LDA gives Ta2Cr3NbC6 (Pmmm) a net magnetization of 0.40 μB/atom. PBEsol gives Na4CuPdF8 (#2) (+0.8% (100) biaxial strain) a net magnetization of 0.07 μB/atom. When unstrained VBO3 (R-3c) is measured, the saturation moment per atom is 0.362 μB (single crystal, static magnetisation). SCAN predicts that calcite-type VBO3 (#167) (+0.5% (0001) biaxial strain) has a net magnetization of 0.40 μB/atom. AM05 gives MnNiInSn (#216) a net magnetization of 0.96 μB/atom. When unstrained Pt3Fe (disordered fcc, Fm-3m) is measured, the saturation moment per atom is 1 μB (disordered by cold working, low temperature). LDA (VWN) predicts that Pt3Fe (#123) (+3.6% (001) biaxial strain) has a net magnetization of 0.00 μB/atom. PBE+U gives FeOCl (#13) a net magnetization of 0.00 μB/atom. PBE+U gives RbNiNb2O7 (#26) a net magnetization of 0.27 μB/atom. PBE gives TaMnB4 (R3m) (+1% biaxial strain in the (0001) plane) a net magnetization of 0.24 μB/atom. r2SCAN predicts that Co3Te4 (Fd-3m) has a net magnetization of 0.15 μB/atom. PBE+U gives AgVF6 (#102) a net magnetization of 0.00 μB/atom. PBE+U predicts that Ba2MgCr3O9 (Fmm2) has a net magnetization of 0.40 μB/atom. r2SCAN gives AgVTiO4 (#63) a net magnetization of 0.00 μB/atom.